compound  system  measured  method  average volume per atom [Å³ per atom]
α-Li3N  (0001)-plane biaxial strain: -2.4%  unstrained Li3N (P6/mmm): volume = 11.36 Å³/atom (diffraction)  PET-OMat-S (machine-learned potential)  10.5